First-principles data

## BiB$_3$S$_6$ in No. 176
r²SCAN results
mean atomic volume: 24.4 Å^3/atom

## wolframite InNbO$_4$
r²SCANh results
mean atomic volume: 12.0 Å^3/atom
measured: volume 11.96 Å³/atom (diffraction)

## Mg8Zn8Sn7Ge9AsN31 in P1
HSEsol results
mean atomic volume: 12.4 Å^3/atom

## ZnAl in No. 187
r²SCAN results
mean atomic volume: 15.5 Å^3/atom